First-principles data

MgCu₂SnSe₄ [No. 111] by HSE06 hybrid DFT (remark: doubtful) => calculated band gap 0.49 eV
ScAuO₂ [No. 194] by optB88-vdW => calculated smallest direct gap 2.242 eV
Ga3AlP2Sb2 [Cmm2] by PET-OMAD-S (machine-learned potential) => shear modulus (Hill average) 33.71 GPa, Young's modulus (Hill average) 85.65 GPa, Poisson's ratio (Hill average) 0.270, Vickers hardness (empirical estimate) 5.090 GPa, longitudinal speed of sound in a polycrystal 4.793 km/s, transverse speed of sound in a polycrystal 2.689 km/s
stannite Cu₂HgSnSe₄ [No. 121], [001]–[110] shear strain: +3% by r2SCAN meta-GGA => energy relative to the unstrained cell 2.041 meV/atom, shear stress 0.895 GPa
Sr₂GaSi [No. 38] by HSE06 hybrid DFT => density of states within about 0.2 eV of the Fermi level 0.296 states/eV per atom, mean Fermi velocity 4.481 10⁵ m/s
PdSb₂ [No. 58], uniaxial [010] strain of +1.2% by r2SCAN meta-GGA (remark: without LO-TO splitting) => highest zone-center phonon 195 cm⁻¹
Zr₂MoS₆ [No. 12] by r2SCAN+rVV10 => formation energy -1.45 eV per atom
Sr₂PtCu [No. 160], lattice fixed to that of Sr₂NiCu by DFT (PBEsol) => lowest optical phonon at the zone centre (negative if imaginary) 81.07 cm⁻¹
Al3N2As [I-4m2] by HISS (remark: doubtful) => calculated smallest direct gap 1.364 eV
TiNiCuAl [No. 187] by EAM (force field) => bulk modulus 78 GPa
PbAsO₂I [No. 63] by r2SCAN meta-GGA (remark: doubtful: two programs disagree under PBEsol) => electron effective mass 0.33 electron masses
Al₃NPAs [No. 44] by DFT-LDA (remark: doubtful: it includes the strain energy of another functional's geometry) => formation energy -0.65 eV per atom
Ti₂RhPtGa₂ [No. 187], biaxial ε_∥ = +2.4%, (0001) plane by SevenNet-l3i5 (machine-learned potential) => lowest optical phonon at the zone centre (negative if imaginary) 38.38 cm⁻¹
ordered Hf₀.₅Zr₀.₅VGe [No. 107] by r2SCAN meta-GGA (remark: without LO-TO splitting) => highest zone-center phonon 290 cm⁻¹
Mn₃ZnC [No. 221] by HSE06 hybrid DFT => density of states within about 0.4 eV of the Fermi level 0.169 states/eV per atom, spin polarisation near the Fermi level 12.42 %, largest spin moment on one atom 3.662 μB; vs expt.: ordered moment = 1.3 μB (powder, for Mn, 295 K, neutron diffraction)
InGa₂B₂Sb₅ [No. 160] by PET-MAD-S 1.6 (machine-learned potential) (remark: without LO-TO splitting) => highest zone-center phonon 544 cm⁻¹
MnFe₂Ni [No. 123], 2.5 GPa by LDA+SOC => density of states within about 0.2 eV of the Fermi level 1.926 states/eV per atom, largest spin moment on one atom 2.139 μB, largest orbital moment on one atom, in size 0.050 μB
CaIn₂Se₄ [No. 97] by PET-OMAD-S (machine-learned potential) => elastic constant C44 16.24 GPa, Poisson's ratio (Hill average) 0.296, longitudinal speed of sound in a polycrystal 3.262 km/s, transverse speed of sound in a polycrystal 1.755 km/s, elastic Debye temperature 195.2 K
KTaF₆ [No. 166], lattice fixed to that of TlTaF₆ by DFT (PBEsol) => lowest optical phonon at the zone centre (negative if imaginary) 14.90 cm⁻¹, mean electronic relative permittivity 2.045, long-wavelength refractive index (mean over directions) 1.430, birefringence (extraordinary less ordinary index) 0.013
HfIrRhNi [No. 47] by SevenNet-l3i5 (machine-learned potential) => lowest optical phonon at the zone centre (negative if imaginary) 102.7 cm⁻¹
Ag2Rh3Zn [P4/mmm] by r2SCAN+SOC => calculated band gap 0.00 eV
ThSi2-type YSi₂ by PET-OMat-S (machine-learned potential) => volume 19.3 Å³ per atom; vs expt.: YSi2 (P6/mmm): volume = 17.71 Å³/atom (diffraction)
Zr₅Zn [No. 123] by MS-PBEl => formation energy -0.08 eV per atom
YHf₂N₃ [No. 139] by HSE06 hybrid DFT => density of states within about 0.2 eV of the Fermi level 0.190 states/eV per atom, shear modulus (Hill average) 177.4 GPa, Young's modulus (Hill average) 427.6 GPa, elastic constant C11 457.6 GPa, elastic constant C12 163.3 GPa, elastic constant C13 98.84 GPa
MnP-type NiSi [Pnma], -1% uniaxial strain along [100] by HSE06 hybrid DFT => density of states within about 0.2 eV of the Fermi level 0.198 states/eV per atom, energy relative to the unstrained cell 0.644 meV/atom, uniaxial stress, positive in tension -1.273 GPa
InAl₄NAs₄ [No. 160], lattice fixed to that of InGa₄NAs₄ by DFT (PBEsol) => lowest optical phonon at the zone centre (negative if imaginary) 42.92 cm⁻¹
PtAg₂ [No. 139] by rMS-RPBEl => density of states within about 0.2 eV of the Fermi level 0.407 states/eV per atom, mean Fermi velocity 8.332 10⁵ m/s
AlSiCN [P3m1], at 2 GPa by evGW0@r2SCAN => calculated band gap 4.88 eV
TeS2 [P-3m1], -1.5% biaxial strain in the (0001) plane by TPSSh => calculated smallest direct gap 0.912 eV
SrCdO₂ [No. 123] by r2SCAN meta-GGA => volume 15.1 Å³ per atom
ordered HfTe₀.₅Se₁.₅ [No. 8] by HSE06+D3(BJ) (remark: doubtful: it includes the strain energy of another functional's geometry) => energy of mixing from HfSe2 and HfTe2 in the P-3m1 structure 10.06 meV/atom
TaNb₂N₃ [No. 44] by DFT (PBEsol) => volume 10.7 Å³ per atom